Crystal & Space group & Case & Functional & Remark & Result & measured \\
\hline
Ti2AlBi & Pmma & - & DFT-LDA & doubtful & density of states within about 0.4 eV of the Fermi level 0.831 states/eV per atom & - \\
Pd2Cu2InSnBi2 & P3m1 & 2 + 2 superlattice & PET-MAD-S 1.6 (machine-learned potential) & - & energy of formation -0.2 eV per atom & - \\
Y$_2$InN$_3$ & Immm & - & DFT-LDA & - & calculated band gap 1.2 eV & - \\
MoSTe & R3m & - & DFT-LDA & - & energy of formation -0.7 eV per atom & - \\
ZrTi & P$\bar{3}$m1 & 2/2 superlattice & GGA-PBEsol & - & density of states within about 0.4 eV of the Fermi level 1.197 states/eV per atom; Drude plasma energy (mean over directions) 3.314 eV; Drude plasma energy (in the basal plane) 3.555 eV; Drude plasma energy (along c) 2.771 eV; resistivity times mean free path, ρλ (mean over directions) 15.95 10⁻¹⁶ Ω m²; resistivity times mean free path, ρλ (in the basal plane) 14.32 10⁻¹⁶ Ω m² & - \\
TaAs2 & C2/m & - & GGA-PBE & - & lattice constant a 9.444 Å; lattice constant b 3.421 Å; lattice constant c 7.843 Å; density 9.986 g/cm³; mean distance to the nearest neighbour 2.624 Å; β of the conventional cell 119.7 ° & a = 9.337, b = 3.385, c = 7.771 Å (monoclinic OsGe2-type, C2/m setting, powder XRD, on the paper's own axes), density = 10.34 g/cm³ (NbAs2 type, X-ray density, X-ray diffraction) \\
WSTe & - & 2D slab & r2SCAN+D3(BJ) & doubtful & electron affinity 3.1 eV & - \\
Ga$_2$SbBi & R3m & - & GGA-PBEsol & - & calculated band gap 0.0 eV & - \\